- K₃LiCuSiAs₃ (space group P6̄): r²SCAN calculated Kane energy of the transition across the least direct gap 0.00 eV
- MgZrTi₂N₄ (space group P4/mmm): r²SCAN shear modulus 191 GPa, Young's modulus 458 GPa
- KBC5 (space group P-6m2): HSE06 calculated band gap 0.89 eV
- Mo2TcSi (space group P42/mmc), (212) surface: r²SCAN work function 4.16 eV
- ScMgZr₂Tc₈ (space group P3m1): r²SCAN formation energy -0.26 eV per atom
- VO (space group P6₃/mmc), temperature: 300, grain: 20: r²SCAN (remark: without scattering by spins) lattice thermal conductivity in its best direction at 300 K by the Boltzmann equation in r2SCAN 62.89 W/(m K), mean lattice thermal conductivity with one isotope of each element at 300 K by the Boltzmann equation in r2SCAN 61.84 W/(m K), lattice thermal conductivity along a at 300 K by the Boltzmann equation in r2SCAN 61.26 W/(m K), lattice thermal conductivity along b at 300 K by the Boltzmann equation in r2SCAN 61.26 W/(m K), lattice thermal conductivity along c at 300 K by the Boltzmann equation in r2SCAN 62.89 W/(m K)
- La₂TeBr₂ (space group R3̄m): r2SCAN+rVV10 width of the clear window above the lowest plasmon 0.00 eV, width of the hyperbolic range of photon energy 0.88 eV, chroma C* 30, lightness L* 62, redness a* -6, yellowness b* 29
- Zr₇TaN₈ (space group P6̄m2): isotropic Eliashberg theory in r2SCAN superconducting temperature by isotropic Eliashberg theory 3.2 K
- TiRh₂Pt₅BeSi (space group I4mm), (118) facet: r²SCAN surface energy 2.16 J/m²
- CaYTe2 (space group P4/nmm): r²SCAN logarithmic mean energy of the phonons that couple in r2SCAN 7.8 meV, London penetration depth without defects in r2SCAN 75 nm, coherence length without defects in r2SCAN 268 nm, spread of the superconducting gap over the Fermi surface in r2SCAN 191 %, product of λ and the phonons' mean square energy in r2SCAN 62 meV²
- L12 Mn₃Sb: r2SCAN+DMFT at 600 K with a fixed double counting, paramagnetic, with an assumed rate for phonons resistivity at 600 K by DMFT 212 μΩ cm, paramagnet's Seebeck coefficient at 600 K by DMFT 10 μV/K
- CaPb4Se5 (space group R-3m): r2SCAN+rVV10 bulk modulus 54 GPa
- RbRhTe2 (space group P-3m1): r2SCAN+rVV10 density 6.30 g/cm³, energy above competing phases 10 meV/atom, cohesive energy 3.61 eV/atom
- HfTa₂N (space group Immm), (101) facet: r2SCAN+rVV10 work function 3.64 eV
- ZrGe₃ (space group Cmcm): r²SCAN volume 18.4 Å³ per atom
- AgAlP2Se6 (space group P-31c): r²SCAN strongest infrared line 231 cm⁻¹, strength of the strongest infrared line 1287 km/mol per formula unit, strength per volume of all the infrared lines 9.25 km/mol per Å³, share of the strongest infrared line in the strength of all 56 %, highest vibration at Γ, without the longitudinal shift 482 cm⁻¹
- NaCa3Gd4Ti3Ta4NbO28 (space group P1), (011) surface: r²SCAN (remark: may be polar) surface energy 1.89 J/m²
- SOF₂ (space group P2₁/c), (101̄) facet: r2SCAN+rVV10 surface energy 0.16 J/m²
- NaCaN₄ (space group P4/mmm): GGA-PBEsol bulk modulus 56 GPa
- BaLaThCuAu2Bi4 (space group Cc): r2SCAN+rVV10 bulk modulus 68 GPa
- PbBi₄Ta₂O₁₁Te (space group Ima2): HSE06 calculated band gap 0.89 eV
- TlPbF₃ (space group Pm3̄m): r2SCAN+rVV10 net magnetic moment 0.00 μB per atom
- HfZnGa₂ (space group P4/mmm): GGA-PBEsol shear modulus 70 GPa, Young's modulus 175 GPa
- TaP (space group P6₃/mmc): a learned potential, harmonic, on a structure that the potential relaxed and DFT didn't lowest optical phonon at Γ (negative if imaginary) by a learned potential 121 cm⁻¹, highest phonon at Γ without the LO shift by a learned potential 399 cm⁻¹, lowest phonon among the waves that double the cell (negative if imaginary) by a learned potential -51 cm⁻¹, most imaginary phonon (negative, or 0 if there is none) by a learned potential -51 cm⁻¹, top of the phonon spectrum by a learned potential 399 cm⁻¹ [expt.: TaP (non-centrosymmetric body-centred tetragonal (NbAs type), I41md): highest zone-centre phonon = 410.9 cm⁻¹ (single crystal, 300 K, polarized micro-Raman)]